DFT results

Experimentally, unstrained GaSb (zinc blende, F-43m) has a highest zone-centre phonon of 225.6 cm⁻¹ (Raman scattering). Within GGA-PBE, zinc-blende GaSb (F-43m) (+1.5% biaxial strain in the (110) plane, other dimensions held) (remark: without LO-TO splitting) is found to have a highest optical phonon frequency at Γ of 203 cm^-1.

Within DFT-LDA, Al2PSb (R-3m) (remark: without LO-TO splitting) is found to have a highest optical phonon frequency at Γ of 313 cm^-1.

Within PET-OMat-S+D3(BJ) (machine-learned potential), Hg2ZnS3 (I-4m2) (remark: without LO-TO splitting) is found to have a highest optical phonon frequency at Γ of 286 cm^-1.

Within GGA-PBEsol, GaAlPSb (No. 25) (remark: without LO-TO splitting) is found to have a highest optical phonon frequency at Γ of 396 cm^-1.

Ga2Ir (No. 123) was studied in GGA-PBE (remark: without LO-TO splitting), where its highest optical phonon frequency at Γ equals 232 cm^-1.

Experimentally, HgTe (zinc blende, F-43m) has a highest zone-centre phonon of 116 cm⁻¹ (film, 1.5 K, resonant Raman scattering). cinnabar-type HgTe ((0001) biaxial strain, ε = +2%) was studied in r²SCAN (remark: without LO-TO splitting), where its highest optical phonon frequency at Γ equals 181 cm^-1.

HfTa2 (No. 227) (in the HfV2 lattice) was studied in revPBE (remark: without LO-TO splitting), where its highest optical phonon frequency at Γ equals 317 cm^-1.

Cd2Sb2O7 (No. 12) was studied in GGA-PBE (remark: without LO-TO splitting), where its highest optical phonon frequency at Γ equals 791 cm^-1.

CdCl2-type NiCl2 was studied in PBE+D3(BJ) (remark: without LO-TO splitting), where its highest optical phonon frequency at Γ equals 262 cm^-1.

Within MACE-MPA-0 (machine-learned potential), K4BiPO5 (Amm2) (remark: without LO-TO splitting) is found to have a highest optical phonon frequency at Γ of 987 cm^-1.

Within GGA-PBEsol, a 2D sheet of GeBi2Te4 (in-plane strain: -0.5%, biaxial) (remark: without LO-TO splitting) is found to have a highest optical phonon frequency at Γ of 184 cm^-1.

HfTi2TaO8 (No. 47) was studied in SevenNet-l3i5 (machine-learned potential) (remark: without LO-TO splitting), where its highest optical phonon frequency at Γ equals 766 cm^-1.

CdZnF4 (No. 141) was studied in SevenNet-0 (machine-learned potential) (remark: without LO-TO splitting), where its highest optical phonon frequency at Γ equals 405 cm^-1.

BiSbS2I2 (No. 31) (uniaxially strained by +1.5% along [100], zero transverse strain) was studied in SevenNet-0+D3(BJ) (machine-learned potential) (remark: without LO-TO splitting), where its highest optical phonon frequency at Γ equals 281 cm^-1.

Experimentally, Ge (Fd-3m) has a highest zone-centre phonon of 300.7 cm⁻¹ (diamond, single crystal, 298 K, Raman scattering). Ge-I was studied in GFN1-xTB (tight binding) (remark: without LO-TO splitting), where its highest optical phonon frequency at Γ equals 228 cm^-1.

Experiment gives unstrained CdTe (F-43m) a highest zone-centre phonon of 141 cm⁻¹ (Raman scattering). Within rSCAN, zinc-blende CdTe (No. 216) (+2.4% [001] uniaxial strain) (remark: without LO-TO splitting) is found to have a highest optical phonon frequency at Γ of 137 cm^-1.